DFT results

formula, symmetry, experimental value, method, result
BaMn(CO3)F2, P63/m, -, r2SCAN+U, gap slope with pressure -24.4 meV/GPa; calculated gap slope with log volume 1.56 eV; calculated least direct gap slope with log volume 1.34 eV; log moment slope with log volume 0.02; hydrostatic bulk modulus 63.8 GPa
PdGa2I8, C2/m, -, r2SCAN+rVV10, gap slope with pressure -291 meV/GPa; calculated gap slope with log volume 2.75 eV; calculated least direct gap slope with log volume 1.63 eV; hydrostatic bulk modulus 9.5 GPa
nickel ultraphosphate, P21/c, -, r2SCAN+U, gap slope with pressure 39.0 meV/GPa; calculated gap slope with log volume -1.27 eV; calculated least direct gap slope with log volume -1.20 eV; log moment slope with log volume -0.02; hydrostatic bulk modulus 32.6 GPa
SrAg2SiSe2S2, C2, -, r²SCAN, gap slope with pressure -29.3 meV/GPa; calculated gap slope with log volume 1.26 eV; calculated least direct gap slope with log volume 1.97 eV; hydrostatic bulk modulus 43.0 GPa
Ca2Mo3O8, P-1, -, r2SCAN+U, gap slope with pressure 1.5 meV/GPa; calculated gap slope with log volume -0.18 eV; calculated least direct gap slope with log volume 0.81 eV; log moment slope with log volume 0.29; hydrostatic bulk modulus 123 GPa
LuAl3C3, P63/mmc, -, r²SCAN, gap slope with pressure -12.5 meV/GPa; calculated gap slope with log volume 2.15 eV; calculated least direct gap slope with log volume 1.60 eV; hydrostatic bulk modulus 172 GPa
rhombohedral bismuth(III) telluride, -, "pressure slope of the gap -20 meV/GPa, bulk modulus 32.5 GPa (alpha, rhombohedral tetradymite)", r2SCAN+rVV10, gap slope with pressure -136 meV/GPa; calculated gap slope with log volume 3.70 eV; calculated least direct gap slope with log volume 3.70 eV; hydrostatic bulk modulus 27.2 GPa
CsK(H6TeO6)(SO4), P21/c, -, r²SCAN, gap slope with pressure 150 meV/GPa; calculated gap slope with log volume -4.29 eV; calculated least direct gap slope with log volume -4.36 eV; hydrostatic bulk modulus 28.5 GPa
K4Cd2SnGe, Amm2, -, r²SCAN, gap slope with pressure -53.8 meV/GPa; calculated gap slope with log volume 0.86 eV; calculated least direct gap slope with log volume 0.25 eV; hydrostatic bulk modulus 16.0 GPa
BaYBS4, P21/m, -, r²SCAN, gap slope with pressure 1.4 meV/GPa; calculated gap slope with log volume -0.07 eV; calculated least direct gap slope with log volume -0.64 eV; hydrostatic bulk modulus 49.1 GPa
orthorhombic antiperovskite Ba3SiO, -, -, r2SCAN+rVV10, gap slope with pressure -36.8 meV/GPa; calculated gap slope with log volume 1.57 eV; hydrostatic bulk modulus 42.7 GPa
stannite Ag2CdGeSe4, -, -, r2SCAN+rVV10, gap slope with pressure 32.1 meV/GPa; calculated gap slope with log volume -1.81 eV; calculated least direct gap slope with log volume -1.81 eV; hydrostatic bulk modulus 56.4 GPa